InSe, free-standing 2D crystal, +2.4% biaxial strain in its plane
functional: hybrid DFT (HSE06)
computed minimum vertical band gap: 1.843 eV

β-GaHO2
functional: DFT (r2SCAN)
computed minimum vertical band gap: 4.055 eV
expt.: GaHO2 (Pnma): band gap = 4.9 eV (nanostructure, UV-vis absorption)

6H-SZn, -4.5% uniaxial strain along [0001]
functional: HSE06@PBE
computed minimum vertical band gap: 3.096 eV
expt.: unstrained SZn (6H, P63mc): band gap = 3.84 eV

cubic GeS (space group #225), on the lattice of GeSe
functional: PBE+SOC
computed minimum vertical band gap: 0.306 eV
expt.: unstrained GeS (Pnma): smallest direct gap = 1.6 eV (single crystal, room-temperature absorption)

monoclinic ordered Mg0.5Zn0.5O (space group #8), -3% uniaxial strain along [100]
functional: PBE0
computed minimum vertical band gap: 4.338 eV
expt.: Mg0.5Zn0.5O (alloy, P63mc): band gap = 4.5 eV (film)

dolomite (C2CaMgO6)
functional: WC
computed minimum vertical band gap: 5.470 eV

beta-CSi, +0.5% biaxial strain in the (001) plane
functional: HSE06@PBE
computed minimum vertical band gap: 5.746 eV
expt.: unstrained CSi (3C, F-43m): smallest direct gap = 6.0 eV (298 K)

rhombohedral LiNaO6Ta2 (space group #146), -3% biaxial strain in the (10-10) plane, other dimensions held
functional: DFT (PBE)
computed minimum vertical band gap: 3.505 eV

InGaS3 (space group R3c), +1.6% biaxial strain in the (0001) plane
functional: LAK
computed minimum vertical band gap: 1.127 eV
expt.: unstrained InGaS3 (P61): band gap = 2.73 eV (imaging spectroscopic ellipsometry)

β-N4Si3 (space group #176), started as P63
functional: PBE0@PBE
computed minimum vertical band gap: 6.745 eV
expt.: N4Si3 (c (cubic), Fd-3m): band gap = 4.8 eV

trigonal GaN2Y (space group #156)
functional: DFT-LDA
computed minimum vertical band gap: 1.284 eV

monoclinic Al3AsInSb3 (space group #8)
functional: HSE06@PBE
computed minimum vertical band gap: 0.907 eV